Calculated properties

Calculations on FeCrTa₂ (space group Fm3̄m) (+3% (001) biaxial strain, out-of-plane dimension fixed) with DFT-r2SCAN yield a mean distance to the nearest neighbour of 2.697 Å, a shortest distance from Ta to its first shell of neighbours of 2.697 Å and a longest distance from Ta to its first shell of neighbours of 2.697 Å.

Calculations on AuCa₄ (space group Pm3̄m) with PET-OMat-S (machine-learned potential) (remark: without LO-TO splitting) yield a highest zone-center phonon of 212 cm⁻¹.

Calculations on InGa3PSb3 (space group P3m1) (-1% uniaxial strain along [1-100]) with DFT-PBEsol (remark: without LO-TO splitting) yield a highest zone-center phonon of 312 cm⁻¹.

With DFT-r2SCAN, we obtain for Sc₄B₂SbTe (space group P6̄m2) a volume of 19.7 Å³ per atom.

Experimentally, unstrained Sb2Te3 (R-3m) has a volume of 31.97 Å³/atom (302 K, diffraction). Calculations on rhombohedral Sb2Te3 (space group R-3m) (-1.6% uniaxial strain along [1-100]) with HSE06+D3(BJ) yield a volume of 30.1 Å³ per atom.

Calculations on Pd₃Sc₂Y (space group P4/mmm) with DFT-HSE06 yield a calculated band gap of 0.00 eV.

With MVS, we obtain for GaNa₂LuS₄ (space group I4̄) a calculated smallest direct gap of 4.022 eV.

With DFT-PBEsol, we obtain for CuInAlGa3O8 (space group R3m) a volume of 10.6 Å³ per atom.

With MACE-MPA-0 (machine-learned potential), we obtain for SnInNi₂ (space group Cmcm) a formation energy of -0.07 eV per atom.

Calculations on HfNiP (space group P-6m2) (-2.4% biaxial strain in the (0001) plane) with DFT-PBEsol yield a volume of 13.8 Å³ per atom.

Experimentally, Ag2O (Pn-3m) has a band gap of 1.2 eV (300 K). Calculations on silver oxide (space group Cmcm) with HSEsol yield a calculated band gap of 0.84 eV.

With DFT-r2SCAN, we obtain for AgNiTi (space group I4mm) a lowest optical phonon at the zone centre (negative if imaginary) of 158.6 cm⁻¹.

Experimentally, TiS (R-3m) has a volume of 14.86 Å³/atom (diffraction). Calculations on titanium monosulfide (space group P6̄m2) with DFT (LDA) yield a volume of 14.0 Å³ per atom.

With DFT-r2SCAN, we obtain for Mg₂Pt₄Y₃Ca (space group C2) a formation energy of -1.06 eV per atom.

With DFT-r2SCAN, we obtain for CrAu5 (space group Cmmm) (on the lattice of WAu5) a mean distance to the nearest neighbour of 2.794 Å and a mean distance from the Cr site to its 12 nearest neighbours of 2.888 Å.

With SevenNet-l3i5 (machine-learned potential), we obtain for V5Al (space group Cmmm) (remark: without LO-TO splitting) a highest zone-center phonon of 336 cm⁻¹.

With rVV10, we obtain for Sn2Pb2S2TeSe (space group Pm) (+1.2% uniaxial strain along [100]) an energy relative to the unstrained cell of 0.288 meV/atom and a uniaxial stress, positive in tension of 0.248 GPa.

Calculations on Al₃W₃Nb₂TaTi₃ (space group Imm2) ((001) in-plane biaxial strain of +2%) with N12 yield an energy relative to the unstrained cell of 8.453 meV/atom and a mean in-plane stress, positive in tension of 4.801 GPa.

Calculations on LaFClI (space group R3m) ((0001) in-plane biaxial strain of -1.5%) with rSCAN yield a calculated band gap of 3.23 eV.

With DFT-HSE06, we obtain for WNbGe₂Si₂ (space group P4mm) (remark: doubtful: it includes the strain energy of another functional's geometry) a formation energy of -0.28 eV per atom.

With DFT-PBEsol, we obtain for AlNi₄Y (space group Cmmm) a bulk modulus of 154 GPa.

With optB88-vdW, we obtain for In₂Sc₂YN₅ (space group Cm) a hole mass (harmonic mean over directions) of 0.535 m_e.

With rVV10, we obtain for ordered In₀.₂₅Al₀.₇₅Se (space group P6₃mc) a hole mass (harmonic mean over directions) of 0.308 m_e, a shear modulus (Hill average) of 16.39 GPa, a Young's modulus (Hill average) of 41.67 GPa, an elastic constant C11 of 80.57 GPa and an elastic constant C12 of 24.41 GPa.

With DFT (LDA), we obtain for AlCuCa (space group P4/nmm) a formation energy of -0.28 eV per atom.

With DFT (LDA), we obtain for BaLiN (space group Pnma) a volume of 17.6 Å³ per atom.

In the lab, K2ZrF6 (monoclinic, C2/c) shows a refractive index of 1.466 (at 589 nm). With DFT-PBEsol, we obtain for potassium hexafluorozirconate (space group P3̄1m) a mean electronic relative permittivity of 2.041, a long-wavelength refractive index (mean over directions) of 1.429, a birefringence (extraordinary less ordinary index) of -0.001 and a lowest optical phonon at the zone centre (negative if imaginary) of -26.45 cm⁻¹.

Calculations on MgSiAsP (space group I2₁2₁2₁) with PET-OMAD-S (machine-learned potential) yield a shear modulus (Hill average) of 27.39 GPa, a Young's modulus (Hill average) of 72.21 GPa, a highest zone-centre vibration of the computed cell of 460.0 cm⁻¹, an energy of mixing from MgSiP2 and MgSiAs2 in the I-42d structure of 3.049 meV/atom, a Poisson's ratio (Hill average) of 0.318 and a longitudinal speed of sound in a polycrystal of 5.857 km/s.

Calculations on ZnCdMgS₃ (space group P1) with DFT-PBEsol yield a bulk modulus of 65 GPa.

Calculations on BaCaLa2Au (space group P4/mmm) with DFT-HSE06 (remark: doubtful: it includes the strain energy of another functional's geometry) yield a formation energy of -0.21 eV per atom.

Calculations on ordered In₀.₆Al₀.₄N (space group I4̄m2) with DFT-HSE06 (remark: without LO-TO splitting) yield a highest zone-center phonon of 720 cm⁻¹.

Calculations on wurtzite cadmium oxide with DFT-HSE06 yield a lowest optical phonon at the zone centre (negative if imaginary) of 62.70 cm⁻¹.

Calculations on Sn₂CdPbTe₄ (space group Pmmm) with DFT-HSE06 yield a formation energy of -0.35 eV per atom.